Calculated properties

PBEsol run on W2MoSi6 (C222), neutral point defect V_{Si} (next to 1 Mo, 5 Si and 4 W), 36-atom host supercell finished: mean outward shift of the defect site's first shell of neighbours = -0.058 Å, largest shift of a host atom = 0.185 Å
PBE run on WTiO4 (Cmmm), (100) face, 10.0 Å thin film finished: calculated band gap = 0.00 eV
PBE run on TiC, thin (001)-oriented layer, thickness ≈ 13 Å finished: work function = 4.51 eV
LDA run on alpha-GeSe, ultrathin sheet, N = 4 layers finished: electron affinity = 4.04 eV [experimental value: GeSe (Pnma): electron affinity 4.27 eV (ionisation energy less the band gap)]
PBE run on TaWO4 (Cmmm), (010) surface, 14.2 Å film finished: mean distance to the nearest neighbour = 1.985 Å, distance between the film's outermost nuclei = 13.88 Å, shortest distance between two atoms = 1.867 Å
PBE run on MgZnSi2N4 (P2_1), neutral point defect Si_{N} (site 2 of 4), 32-atom host supercell finished: largest shift of a host atom = 0.369 Å
PET-MAD-S 1.6 (machine-learned potential) run on TaNbP2 (Imm2) finished: lowest optical phonon at the zone centre (negative if imaginary) = 148.5 cm⁻¹
PBEsol run on GaBPAs (R3m), S substituting for As, 1 in 7 finished: density of states within about 0.4 eV of the Fermi level = 0.192 states/eV per atom
AM05 run on CoGe2 (P-3m1) finished: density of states within about 0.2 eV of the Fermi level = 0.712 states/eV per atom, largest spin moment on one atom = 0.000 μB
PBE run on Mg2ZnO3 (Immm), point defect Ga_{Zn}, site fraction 1/5 finished: lattice constant a = 3.048 Å, lattice constant b = 4.294 Å, lattice constant c = 9.132 Å, mean distance from the doped site to its 6 nearest neighbours = 2.136 Å, change in volume per atom = 1.751 %
PBE+D3(BJ) run on In3GaTe2Se2 (P3m1), neutral Se-on-Te antisite (next to 3 In), 32-atom cell finished: mean outward shift of the defect site's first shell of neighbours = -0.053 Å, largest shift of a host atom = 0.053 Å
LDA run on TlGaSe2 (I4/mcm) finished: lattice constant a = 7.840 Å, lattice constant c = 6.318 Å, density = 7.391 g/cm³, mean distance to the nearest neighbour = 2.607 Å, shortest distance between two atoms = 2.423 Å [experimental value: a = 8.053, c = 6.417 Å (TlSe type, high-pressure form II, X-ray diffraction), density 6.72 g/cm³ (TlSe type, high-pressure form II, directly measured density)]